DFT results

[HSE03] tetragonal Pb₂HfTiO₆ in I4mm: calculated band gap = 3.5 eV
[GW (G₀W₀@PBE)] tetragonal ZrTiO₄ in I4₁/a: calculated band gap = 4.8 eV; vs expt.: ZrTiO4 (alloy, Pbcn): band gap = 3.65 eV (diffuse reflectance at room temperature)
[HSE06@PBE] orthorhombic MgHf₂O₅(001) in Cmcm, 15.5 Å thick: calculated band gap = 5.2 eV
[HSE06@PBE] theta-Al₂O₃(001), 21.9 Å thick: calculated band gap = 4.7 eV; vs expt.: bulk Al2O3 (θ, C2/m): band gap = 7.4 eV
[DFT (r2SCAN)] palladosilicide (Pd₂Si): calculated band gap = 0.0 eV; vs expt.: band gap = 0 eV (a metal, no gap)
[DFT (PBE)] Ga2AlAsSb2 in Imm2, (100) surface, 4.3 Å film: calculated band gap = 0.8 eV
[revPBE] wurtzite GaP in P63mc, (10-10) surface, 10.1 Å film: calculated band gap = 1.6 eV; vs expt.: GaP (P63mc): band gap = 2.19 eV (nanostructure, film, 10 K, photoluminescence excitation)
[DFT (PBE)] Ge(001), film thickness: 10.1 Å, termination: H: calculated band gap = 0.9 eV
[HSE06@PBE] rhombohedral K₂Sn₂O₃: calculated band gap = 1.9 eV
[PBE+D3] CsCl-type SrCd: calculated band gap = 0.0 eV
[HSE06@PBE] rhombohedral InSe in R3m: calculated band gap = 0.9 eV; vs expt.: band gap = 1.26 eV (300 K, Photoluminescence)
[DFT (PBE)] GaAl in R-3m, (10-10) surface, 10.1 Å film: calculated band gap = 0.0 eV
[PW91] Pd2SiGe in P21: calculated band gap = 0.0 eV
[PBE+D3(BJ)] 4H-SnS₂ in P6₃mc, free-standing 2D crystal, 2L: calculated band gap = 1.4 eV; vs expt.: bulk SnS2 (4-layer polytype, P63mc): band gap = 2.22 eV (optical absorption)
[PBE+D3(BJ)] monoclinic CuNi₂I₆ in C2/m, free-standing 2D crystal, 2L (remark: not the ground state): calculated band gap = 0.0 eV
[HSE06@PBE] BaTe, (110)-oriented film, ≈10 Å thick, Ba → Ca substitution at the outermost Ba sites: calculated band gap = 2.4 eV
[DFT (PBE)] cubic BeFeCoSi in F-43m: calculated band gap = 0.0 eV
[HSE06+D3(BJ)] zinc-blende HgSe: calculated band gap = 0.0 eV; vs expt.: band gap = 0.0 eV (zero-gap material)
[HSE06@PBE] monoclinic InGaO₃ in Cm: calculated band gap = 2.8 eV; vs expt.: InGaO3 (β-Ga2O3 type, C2/m): band gap = 3.3 eV (approximate)
[HSE06@PBE] rhombohedral GaAlSb₂(11-20) in R3m, 6.6 Å thick: calculated band gap = 0.6 eV
[DFT (r2SCAN)] orthorhombic RuIrO₄(010) in Cmmm, 6.3 Å thick: calculated band gap = 0.0 eV
[rSCAN] K, (001)-oriented film, ≈8 Å thick, K → Li substitution at the outermost K sites: calculated band gap = 0.0 eV
[WC] MgHgSe2 in P3m1, (11-20) surface, 8.5 Å film: calculated band gap = 1.6 eV
[rSCAN] hcp Li in P63/mmc: calculated band gap = 0.0 eV; vs expt.: Li (bcc, Im-3m): band gap = 0 eV (a metal, no gap)
[TPSS] Si in C2/m, (001) surface, 14.1 Å film, hydrogen-capped: calculated band gap = 0.8 eV; vs expt.: bulk Si (cubic, Fd-3m): band gap = 1.12 eV (298 K)
[PBE0] GaAl5As2P4 in Pm: calculated band gap = 2.9 eV
[optB86b-vdW] alpha-GeSe: calculated band gap = 0.6 eV; vs expt.: band gap = 1.16 eV (orthorhombic)
[DFT (PBE)] rhombohedral Ga₃Al₂As₂Sb₃(11-20) in R3m, 8.5 Å thick: calculated band gap = 0.8 eV
[optB88-vdW] α-TiBr₃: calculated band gap = 0.0 eV
[DFT (LDA)] cubic Sr₄SeS₃ in Pm-3m: calculated band gap = 2.0 eV
[DFT (PBEsol)] orthorhombic Ag₂GeO₃(100) in Pmmn, 6.1 Å thick (remark: doubtful: the gap is so narrow that the bands may be crossed or inverted): calculated band gap = 0.1 eV; vs expt.: bulk Ag2GeO3 (phase not stated): band gap = 1.8 eV
[HSE06@PBE] Al₆C₃SeS₂, (10-10)-oriented film, thickness ≈ 10 Å, indexed as {11-20} in the underlying hexagonal cell: calculated band gap = 2.4 eV